Hg4SiGe3Te4 (P3m1); v2-sregTM; calculated band gap: 0.00 eV
ScRu6P4 (P-6m2); MS-B86bl; calculated band gap: 0.00 eV
tetragonal Li$_3$SbSe$_4$ (I-42m, tetragonal); r2SCAN; calculated band gap: 1.86 eV
HgPtCl6 (C2/m), +1.5% uniaxial strain along [001]; HSE06+D3; calculated band gap: 2.57 eV
monoclinic Al$_5$P$_2$SbAs$_2$ (C2, monoclinic); evGW@r2SCAN; calculated band gap: 2.20 eV
rhombohedral Ga$_4$C$_3$ (R-3m, rhombohedral), -0.8% (0001) biaxial strain; HSE06; calculated band gap: 1.04 eV
tetragonal LuScCu$_2$O$_2$Te$_2$ (P4mm, tetragonal); PBEsol+U+D3(BJ)-ATM; calculated band gap: 0.76 eV
monoclinic InAlSe$_3$ (C2/m, monoclinic), P = 3 GPa; LDA; calculated band gap: 0.57 eV
monoclinic NiGe$_3$Se$_2$Te$_2$ (Cm, monoclinic); PBEsol; calculated band gap: 0.00 eV
tetragonal Pt$_2$AuCu$_5$ (I4/mmm, tetragonal); vdW-DF-cx; calculated band gap: 0.00 eV
rhombohedral As$_2$O$_3$ (R3m, rhombohedral); rev-vdW-DF2 (remark: doubtful: it relaxed to a cell whose proportions differ from the given one's by over 8%); calculated band gap: 2.61 eV; vs experimental value: As2O3 (monoclinic, P21/c): band gap 4.0 eV
trigonal MgZnO$_2$ (P3m1, trigonal); WC; calculated band gap: 1.71 eV; vs experimental value: MgZnO2 (alloy, P63mc): band gap 4.5 eV (film)
rock-salt SrO; DD-r2SCANH; calculated band gap: 6.09 eV; vs experimental value: band gap 6.0 eV
monoclinic Zr$_2$CoNi (P2$_1$/m, monoclinic), P = 8 GPa; HISS; calculated band gap: 0.00 eV
orthorhombic RbTlCu$_2$I$_4$ (I222, orthorhombic); GW (G0W0 from r2SCAN); calculated band gap: 3.82 eV
monoclinic Cd$_3$Hg$_3$Se$_2$Te$_2$S$_2$ (Cm, monoclinic); HSE06; calculated band gap: 0.64 eV
trigonal La$_2$YO$_3$ (P-3m1, trigonal), +1.2% (0001) biaxial strain; HSE06; calculated band gap: 0.00 eV
delta-AuSn, +1% [0001] uniaxial strain, lateral dimensions fixed; HSE12; calculated band gap: 0.00 eV; vs experimental value: unstrained AuSn (B8_1, P63/mmc): band gap 0 eV (a metal, no gap)
triclinic LiC$_2$HO$_2$ (P-1, triclinic); HISS; calculated band gap: 5.10 eV
monoclinic ScInW$_2$N$_6$ (Pm, monoclinic); HSE06; calculated band gap: 2.45 eV
orthorhombic Cd$_2$HgSTe$_2$ (Imm2, orthorhombic); evGW0@r2SCAN; calculated band gap: 0.94 eV
tetragonal SrMgZn$_5$ (I-4m2, tetragonal), lattice fixed to that of SrMgAu$_5$; HSE06; calculated band gap: 0.00 eV
tetragonal In$_3$GaAl$_2$P$_6$ (P-4m2, tetragonal); evGW@r2SCAN; calculated band gap: 2.28 eV
monoclinic PbMg$_2$ZnSe$_4$ (Pm, monoclinic), lattice fixed to that of PbCd$_2$ZnSe$_4$; B1WC; calculated band gap: 1.58 eV
tetragonal Ru$_2$PtIn (I4/mmm, tetragonal); HSE06; calculated band gap: 0.00 eV
gamma-TiAl (P4/mmm), -3% uniaxial strain along [001]; r2SCAN+rVV10; calculated band gap: 0.00 eV; vs experimental value: unstrained TiAl (phase not stated): band gap 0 eV (metallic, no gap)
φ-AgIn2 (I4/mcm), at 1 GPa; HISS; calculated band gap: 0.00 eV; vs experimental value: AgIn2 (C16, I4/mcm) at ambient pressure: band gap 0 eV (a metal, no gap)
trigonal Ta$_2$ZrV$_2$N$_5$ (P3m1, trigonal), lattice fixed to that of Ta$_2$NbV$_2$N$_5$; HSE06; calculated band gap: 0.00 eV
CuAu-ordered CuAlSe$_2$; TASK; calculated band gap: 2.56 eV; vs experimental value: CuAlSe2 (chalcopyrite, I-42d): band gap 2.67 eV
tetragonal AlGe$_2$Sb (I-42d, tetragonal), +1.6% biaxial strain parallel to (001), zero out-of-plane strain; HSE06; calculated band gap: 0.63 eV
hexagonal LiSrSb (P-6m2, hexagonal); QSGW; calculated band gap: 1.28 eV
LaPt2Zn3 (P6/mmm); r2SCAN+D3(BJ); calculated band gap: 0.00 eV